NdPtSn (P-62m): calculated and measured properties

Lattice constant a. Calculations give 7.629 Å with DFT-PBE. In the lab it is 7.535 Å (Guinier X-ray powder diffraction).

Lattice constant c. Calculations give 4.153 Å with DFT-PBE. Measurements give 4.106 Å (Guinier X-ray powder diffraction).